FeSe2 in Pa-3 by PET-OMat-S (machine-learned potential) => volume 16 Å³/atom; vs experiment: FeSe2 (Pnnm): volume = 16.58 Å³/atom (diffraction)
GeSiCSn in R3m, no. 160 by PBEsol => volume 18 Å³/atom
molybdomenite (PbSeO3) by vdW-DF2 => volume 18 Å³/atom; vs experiment: volume = 16.00 Å³/atom (diffraction)
WMo in Imma, no. 74 by r²SCAN => volume 16 Å³/atom
PdTeSe in P3m1, no. 156 by PBEsol => volume 21 Å³/atom
SrZn2Sb2 in P-3m1 by PW91 => volume 28 Å³/atom; vs experiment: volume = 27.06 Å³/atom (diffraction)
2H-AlP by PBEsol => volume 20 Å³/atom
YSc2Al3N6 in Cm by r²SCAN => volume 11 Å³/atom
Zr2SnGeSi2N8 in Pm, no. 6 by LDA => volume 13 Å³/atom
BAs in P63/mmc by rVV10 => volume 19 Å³/atom; vs experiment: BAs (F-43m): volume = 13.63 Å³/atom (diffraction)
TaNbP2 in Imm2, no. 44 by PET-OMat-S+D3(BJ) (machine-learned potential) => volume 16 Å³/atom
Y3AlN4 in P-43m by PET-MAD-S 1.6 (machine-learned potential) => volume 16 Å³/atom
HfNbC2 in P-6m2 by PET-MAD-S 1.6 (machine-learned potential) => volume 12 Å³/atom
In3NP2 in P3m1, no. 156 by PET-OMat-S (machine-learned potential) => volume 23 Å³/atom
In4GaP2Sb3 in Cm, no. 8 by PBE+D3 => volume 30 Å³/atom
Zn2SSe in Pmc21 by Stillinger-Weber (force field) => volume 21 Å³/atom